trigonal NaSnP in P3m1, No. 156
functional: HSE06 hybrid DFT
calculated band gap E_g: 1.14 eV
measured: NaSnP (P63mc): band gap 0.95 eV (powder, diffuse reflectance)

monoclinic Pb2CrF7 in P2_1/c, No. 14
functional: r²SCAN+U
calculated band gap E_g: 3.61 eV

ScMn2B6 in Immm
functional: r2SCAN meta-GGA
partial DOS of Sc 3d states at E_F per eV and Sc atom: 0.19
partial DOS of Mn 3d states at E_F per eV and Mn atom: 0.55
partial DOS of B 2p states at E_F per eV and B atom: 0.090

monoclinic Sn6P2Se3S in C2/m, No. 12
functional: r²SCAN+rVV10
C46: -7.8 GPa

hexagonal ScTiIr in P-62m, No. 189
functional: r2SCAN meta-GGA
N(E_F): 1.23 per eV per atom

K3PrPm2O6 in C2/m
functional: r2SCAN meta-GGA
K 3p orbital occupancy per atom: 6.0
K 3p-band center vs. VBM (occupied states): -12.18 eV
Pr 5d orbital occupancy per atom: 1.3
Pr 5d-band center vs. VBM (occupied states): -1.44 eV
Pm 5d orbital occupancy per atom: 1.3
Pm 5d-band center vs. VBM (occupied states): -1.43 eV

La2MnGa6 in Fm-3m
functional: r2SCAN meta-GGA
volume per atom: 20.4 Å3/atom

Sc11Pt4Al9 in Cmmm
functional: r2SCAN meta-GGA
nearest-neighbour Sc–Pt distance: 2.65 Å
NN Al–Al separation: 2.77 Å
nearest-neighbour Pt–Al distance: 2.77 Å
nearest-neighbour Sc–Al distance: 2.93 Å